Simulation summary

r²SCAN+rVV10 predicts that C9H11ClN4 (P-1) has a volume of 9.7 Å^3/atom. DFT (r2SCAN) predicts that Na15Pb4 (No. 220) has a volume of 30.3 Å^3/atom. In the lab, it shows a volume of 30.89 Å³/atom (diffraction). r²SCAN+rVV10 predicts that Cs2RbK3Br6 (No. 12) has a volume of 39.6 Å^3/atom. DFT (r2SCAN) gives RbLiHfO3 (No. 63) a volume of 14.2 Å^3/atom.